DFT results

When AgBC<sub>4</sub>N<sub>4</sub> (P-43m) is calculated with HSE06 hybrid DFT, the lattice parameter a is 5.781 angstrom, the ρ is 1.915 g/cm3, the mean distance to the closest neighbouring atom is 1.306 angstrom and the mean nearest-neighbour (NN) separation for nitrogen is 1.151 angstrom. Measurements on it find a = 5.732 Å (single crystal, single-crystal X-ray diffraction) and a density of 1.964 g/cm³ (cubic, X-ray density).
When S<sub>O</sub> (site 1 of 2) in YGe<sub>2</sub>TaO<sub>8</sub> (I-4m2) (doped with 12.5% sulfur) is calculated with DFT-LDA, the photon energy at which the absorption coefficient reaches 10 μm⁻¹ is 2.869 eV, the optical reflectance for 589 nm light is 17.88 %, the index of refraction at 589 nm is 2.465, the imaginary refractive index (589 nm) is 0.000, the index of refraction at 193 nm is 2.230 and the imaginary refractive index (193 nm) is 1.037.